[r²SCAN+rVV10] LiTl2SnBr6 (P21/c): Sn-site V_zz = -0.95 ×10²¹ V/m², tin electric field gradient (EFG) asymmetry parameter = 0.75
[DFT (r2SCAN)] TiMo2Cr2 (Cmcm): Ti-site V_zz = 0.24 ×10²¹ V/m², titanium electric field gradient (EFG) asymmetry parameter = 0.58, unsigned quadrupole coupling constant (QCC) of Ti = 1.44 MHz, highest-frequency Ti NQR line = 0.297 MHz
[DFT (r2SCAN)] YFeCoP2 (I-4m2): Y-site V_zz = -2.51 ×10²¹ V/m², yttrium electric field gradient (EFG) asymmetry parameter = 0.07, Fe-site V_zz = 2.52 ×10²¹ V/m², iron electric field gradient (EFG) asymmetry parameter = 0.00, Co-site V_zz = -1.54 ×10²¹ V/m², cobalt electric field gradient (EFG) asymmetry parameter = 0.00
[DFT (r2SCAN)] Ca2PbOsO6 (R3): Pb-site V_zz = 8.56 ×10²¹ V/m², lead electric field gradient (EFG) asymmetry parameter = 0.00
[DFT (r2SCAN)] LaNbO4 (I4_1/amd): La-site V_zz = 8.74 ×10²¹ V/m², lanthanum electric field gradient (EFG) asymmetry parameter = 0.00, unsigned quadrupole coupling constant (QCC) of La = 43.5 MHz, highest-frequency La NQR line = 9.33 MHz, Nb-site V_zz = -12.1 ×10²¹ V/m², niobium electric field gradient (EFG) asymmetry parameter = 0.00; vs experiment: LaNbO4 (C2/c): field gradient asymmetry 0.44 (for La, by nuclear magnetic resonance, on a powder), quadrupole coupling 36 MHz (for La, for ¹³⁹La, by nuclear magnetic resonance, on a powder)
[DFT (r2SCAN)] RaSrAm2O6 (P2_1/m): Ra-site V_zz = -8.27 ×10²¹ V/m², radium electric field gradient (EFG) asymmetry parameter = 0.80, Sr-site V_zz = -7.63 ×10²¹ V/m², strontium electric field gradient (EFG) asymmetry parameter = 0.29, unsigned quadrupole coupling constant (QCC) of Sr = 56.3 MHz, highest-frequency Sr NQR line = 9.32 MHz
[DFT (r2SCAN)] LaTc2Si2B (P4/mmm): La-site V_zz = -15.2 ×10²¹ V/m², lanthanum electric field gradient (EFG) asymmetry parameter = 0.00, unsigned quadrupole coupling constant (QCC) of La = 75.7 MHz, highest-frequency La NQR line = 16.2 MHz, Tc-site V_zz = 9.30 ×10²¹ V/m², technetium electric field gradient (EFG) asymmetry parameter = 0.84
[r²SCAN+U] BaEuFe2O5 (P4/mmm): Ba-site V_zz = 4.65 ×10²¹ V/m², barium electric field gradient (EFG) asymmetry parameter = 0.13, unsigned quadrupole coupling constant (QCC) of Ba = 26.5 MHz, highest-frequency Ba NQR line = 13.3 MHz, Fe-site V_zz = 2.07 ×10²¹ V/m², iron electric field gradient (EFG) asymmetry parameter = 0.34